According to LAK, a 2D sheet of WMo₂S₃Se₃ in Cm (number of layers: 2) (remark: doubtful) has an ionization potential of 5.1 eV. According to DFT-r2SCAN, a sheet of Bi2Sb4Te5Se4 (remark: doubtful) has an ionization potential of 5.4 eV. At the DFT-PBE level, the ordered Cs₀.₈Rb₀.₂F (010) surface in C2/m (4.3 Å thick) shows an ionization potential of 5.3 eV. According to DFT (LDA), neutral antisite S on the Sn sublattice (next to 4 S and 2 Se) in a sheet of ordered SnSe₀.₅S₁.₅ (periodic cell with 36 atoms) has an ionization potential of 6.6 eV. According to HSE06@PBE, the thortveitite-type In₂Ge₂O₇ (110) surface (5.3 Å thick) (remark: doubtful: the step to a band edge, which was taken from another method's bands, may not hold here) has an ionization potential of 8.8 eV. According to DFT-HSE06, a neutral Bi vacancy in a sheet of LaBiI₆ (periodic cell with 32 atoms) has an ionization potential of 7.0 eV. According to vdW-DF-C09, a sheet of MoWS4 in C2/m (3 layers) has an ionization potential of 5.3 eV. According to SCAN, the (110) surface of AlSb in F-43m (6.6 Å film) has an ionization potential of 5.1 eV. Experimentally, it has an ionisation energy of 5.22 eV (single crystal, (110) face, 2e+17 carriers per cm³, 300 K, p-type, photoemission threshold). At the DFT-PBE level, the B1 KF (001) surface (13.6 Å thick) shows an ionization potential of 6.0 eV. When KF (Fm-3m) is measured, the ionisation energy is 10.44 eV (photoelectric threshold). At the DFT-r2SCAN level, the In₂GaP₃ (112̄0) surface in P3m1 (10.1 Å thick) shows an ionization potential of 5.4 eV. At the HSE06@PBE level, the Rb₂PdC₂ (112̄0) surface in P3̄m1 (5.3 Å thick) shows an ionization potential of 2.2 eV. At the PBE+D3(BJ) level, the (110) surface of NaAgO in F-43m (4.0 Å film) shows an ionization potential of 4.8 eV. At the DFT-HSE06 level, the cubic CdTe (110) surface (4.7 Å thick) shows an ionization potential of 5.9 eV. Experiment gives the (110) surface of CdTe (F-43m) an ionisation energy of 5.78 eV ((110) face, photothreshold). According to LAK, a sheet of GeSb2Se2Te2 in R3m (1 layer) (remark: doubtful) has an ionization potential of 5.8 eV. At the HSE06@PBE level, the theta-Al₂O₃ (100) surface in C2/m (5.8 Å thick) shows an ionization potential of 8.3 eV. At the DFT-PBEsol level, a 2D sheet of ordered W₀.₅Mo₀.₅Te₁.₅S₀.₅ (remark: doubtful) shows an ionization potential of 4.7 eV. At the DFT-HSE06 level, Si substituting for Sb in a sheet of BiSbTe3 (under +0.8% of biaxial strain in its plane, 14.3% Si) shows an ionization potential of 5.3 eV. At the DFT-PBE level, the m-ZrO₂ (010) surface (7.9 Å thick) shows an ionization potential of 3.7 eV. According to DFT-HSE06, the marcasite-type RuAs₂ (010) surface in Pnnm (12.3 Å thick) has an ionization potential of 5.6 eV. At the PBE0@PBE level, the wurtzite SnC (112̄0) surface (slab thickness 5.3 Å, H-passivated) shows an ionization potential of 5.9 eV. According to MS2, the ordered PbS₀.₅Se₀.₅ (112̄0) surface in R3̄m (8.6 Å thick) has an ionization potential of 4.7 eV. According to DFT-r2SCAN, the ordered Ge₀.₂₅Si₀.₇₅ (112̄0) surface in R3m (slab thickness 15.5 Å, H-passivated) has an ionization potential of 4.7 eV. At the revPBE+D3(BJ) level, a 2D sheet of BN shows an ionization potential of 5.7 eV. According to DFT (LDA), the (001) face of TiO₂(B) (12.7 Å thick) has an ionization potential of 7.3 eV. Experiment gives TiO2 (P42/mnm) an ionisation energy of 7.36 eV (single crystal, (001) face, photoelectron spectroscopy).